| Formula | Symmetry | Case | Method | Remark | Volume [Å³ per atom] | measured |
|---|---|---|---|---|---|---|
| triclinic LiCdInSe3 | P1, No. 1 | - | PET-OMAD-S (machine-learned potential) | - | 26.5 | - |
| hexagonal CaCuAl | P-62m, No. 189 | - | LDA | - | 18.6 | - |
| rhombohedral Na4RaP2 | R-3m, No. 166 | uniaxially strained by -1% along [1-100] | PET-MAD-S 1.6+D3(BJ) (machine-learned potential) | - | 25.5 | - |
| tetragonal CuHg2GaTe4 | I-4, No. 82 | - | r²SCAN | - | 31.1 | - |
| Mg2ZnO3 | Immm | - | SevenNet-0 (machine-learned potential) | - | 9.8 | - |
| orthorhombic TaNb2W2Mo | Amm2, No. 38 | - | r²SCAN+SOC | - | 16.8 | - |
| orthorhombic indium vanadate | - | - | PET-OMat-S+D3(BJ) (machine-learned potential) | - | 14.0 | volume = 13.53 Å³/atom (diffraction) |
| tetragonal FePtP | P4/nmm, No. 129 | - | SevenNet-l3i5 (machine-learned potential) | - | 12.9 | - |
| cubic Ti6PtAl | Pm-3, No. 200 | - | optPBE-vdW | - | 16.4 | - |
| tetragonal RuCu3 | I4/mmm, No. 139 | - | LDA | - | 11.7 | - |
| tetragonal Al4NP2Sb | P-4m2, No. 115 | -1.6% (110) biaxial strain | r²SCAN | - | 18.7 | - |
| tetragonal HfPdZn2 | P4/mmm, No. 123 | - | HISS | - | 16.5 | - |
| Hg2ZnSe3 | Imm2 | - | GGA-PBEsol | doubtful: two programs disagree under PBEsol | 26.5 | - |
| tetragonal BaPbW2O8 | I-4m2, No. 119 | - | r²SCAN+rVV10 | - | 18.0 | - |
| tetragonal TaSi2 (tantalum disilicide) | P4/nmm, No. 129 | - | r²SCAN | - | 15.4 | TaSi2 (P6422): volume = 14.47 Å³/atom (diffraction) |
| Fe2InPb | Imm2 | - | SOGGA11 | - | 19.6 | - |